Task: estimate the r2SCAN+rVV10 result for Zn2SiO4 in I-42d.
Answer: volume 11 Å³/atom
Measurements on Zn2SiO4 (R-3) find a volume of 12.42 Å³/atom (diffraction).

Q: What does r²SCAN give for cubic LiMgGe in F-43m (spin-orbit: if heavy)?
A: The logarithmic mean energy of the phonons that couple in r2SCAN, with any correction for spin-orbit coupling is 14.5 meV, the London penetration depth without defects in r2SCAN, with any correction for spin-orbit coupling is 45 nm, the coherence length without defects in r2SCAN, with any correction for spin-orbit coupling is 724 nm and the product of λ and the phonons' mean square energy in r2SCAN, with any correction for spin-orbit coupling is 236 meV².

Task: estimate the r2SCAN+rVV10 result for tetragonal Tl2BeSnTe4 in I-42m.
Answer: shear modulus 15 GPa and Young's modulus 39 GPa

Q: What does Boltzmann equation in the hybrid HSE06 give for tetragonal Zn2GeS4 in I-4 (temperature: 300)?
A: The mean lattice thermal conductivity in HSE06 at 300 K is 11.0 W/(m K), the lattice thermal conductivity in its worst direction at 300 K by the Boltzmann equation in HSE06 is 10.65 W/(m K), the ratio of the best direction's lattice thermal conductivity to the worst's at 300 K by the Boltzmann equation in HSE06 is 1.05, the mean width of the phonons, as a share of their frequency, at 300 K by the Boltzmann equation in HSE06 is 0.97 % and the share of the lattice thermal conductivity that is tunnelling between modes at 300 K by the Boltzmann equation in HSE06 is 0.64 %.

Task: estimate the r²SCAN result for HfCu2 in I4/mmm.
Answer: volume 15 Å³/atom

Q: What does strained cells' levels (r2SCAN, without spin-orbit coupling) give for Bi2Te2S in R-3m?
A: The holes' deformation potential is 5.9 eV.

Q: What does r²SCAN give for B2 AgZn(110)?
A: The work function is 4.7 eV.

Q: What does r²SCAN give for TmCuMo2O8 in C2/c?
A: The lattice thermal conductivity along a at 300 K by the Boltzmann equation in r2SCAN is 2.45 W/(m K), the lattice thermal conductivity along b at 300 K by the Boltzmann equation in r2SCAN is 1.65 W/(m K), the lattice thermal conductivity along c at 300 K by the Boltzmann equation in r2SCAN is 3.43 W/(m K), the free path beyond which half of the heat is carried at 300 K by the Boltzmann equation in r2SCAN is 15.8 nm, the mean lattice thermal conductivity with one isotope of each element at 300 K by the Boltzmann equation in r2SCAN is 2.53 W/(m K) and the share of the heat-carrying phonons' scattering that is by four-phonon collisions at 300 K by the Boltzmann equation in r2SCAN is 9.4 %.

Q: What does HSE06 give for trigonal ordered In0.5Al0.5N in P3m1?
A: The computed band gap is 2.1 eV.
As measured, In0.5Al0.5N (alloy, wurtzite, P63mc) has an optical gap of 2.56 eV (film, sputtered on sapphire, degenerate n-type 10^20-10^21 cm-3, Burstein-Moss shifted).

Q: What does AMSET without the carriers' screening of phonons (r2SCAN's bands fitted to HSE06's, with spin-orbit coupling) give for triclinic Cu2InAlSe2S2 in P1?
A: The mobility of electrons at 600 K by AMSET is 148 cm²/(V s), the peak power factor with electrons at 600 K by AMSET is 6.1 μW/(cm K²), the Seebeck coefficient with 10¹⁹ electrons per cm³ at 600 K by AMSET is -185 μV/K, the peak figure of merit with electrons at 600 K for an assumed lattice is 0.29, the mobility of electrons at 600 K by AMSET along the second-best axis is 149 cm²/(V s) and the rate at which polar phonons scatter electrons in the pure crystal at 600 K is 55.3 per ps.

Task: estimate the r²SCAN result for LaYCu10 in Pmmm.
Answer: shear modulus 40 GPa and Young's modulus 108 GPa

Q: What does HSE06+D3 give for GdSbTe3 in R3m?
A: The share of the heat-carrying phonons' scattering that is by four-phonon collisions at 300 K by the Boltzmann equation in HSE06 is 5.8 % and the free path beyond which half of the heat is carried at 300 K by the Boltzmann equation in HSE06 is 31.3 nm.

Q: What does r²SCAN give for SrNi2Ge in P63/mmc?
A: The density is 6.06 g/cm³, the energy above competing phases is 1 meV/atom, the cohesive energy is 4.16 eV/atom and the states at Fermi level is 0.55 per eV per atom.

Task: estimate the r²SCAN result for tetragonal Mo7Tc in P4/mmm.
Answer: density 10.32 g/cm³, energy above competing phases 19 meV/atom, cohesive energy 5.69 eV/atom and states at Fermi level 0.73 per eV per atom

Q: What does r²SCAN give for the (310) surface of Mg3HgTe4 in P-43m?
A: The surface energy is 0.4 J/m2.

Task: estimate the r²SCAN result for the (11-20) surface of LiNbO3-type ZnSnO3 in R3c.
Answer: ionization energy 7.2 eV